DFT results

Crystal & Symmetry & System & Theory & Remark & Magnetic moment [μB per atom] & lab value \\
\hline
tetragonal Pt$_{3}$Fe$_{5}$ & I-4m2 & - & DFT-PBEsol & - & 1.84 & - \\
trigonal NiCoPt & P3m1 & - & DFT-r2SCAN & - & 0.98 & - \\
trigonal NiMnFe$_{8}$ & P3m1 & - & DFT-PBEsol & - & 0.08 & - \\
orthorhombic CuSr$_{2}$F$_{6}$ & Cmce & -1% uniaxial strain along [100] & DFT-r2SCAN & - & 0.11 & - \\
monoclinic Ga$_{8}$EuSr & C2/m & - & DFT-PBEsol & - & 0.69 & - \\
orthorhombic Au$_{2}$V & Immm & - & HISS & not the ground state & 0.93 & - \\
tetragonal CoPtFe$_{3}$Mn$_{3}$ & P4mm & +1.5% biaxial strain in the (001) plane & DFT-PBEsol & doubtful & 0.80 & - \\
cubic Fe$_{3}$Ge & Fm-3m & - & MS2 & - & 1.49 & saturation moment per atom 1.323 μB (saturation magnetisation) \\
tetragonal Ga$_{2}$PdMn & P4/mmm & - & PBEsol+SOC & not the ground state & 0.51 & - \\
tetragonal InCoHf$_{2}$ & P4/mmm & spins alternating (110) planes & DFT-r2SCAN & - & 0.00 & - \\
monoclinic Sn$_{2}$Mn$_{2}$MgO$_{5}$ & Cm & - & HISS & not the ground state & 1.00 & - \\
rhombohedral Bi$_{2}$Eu$_{3}$ & R-3c & - & DFT-r2SCAN & - & 4.20 & - \\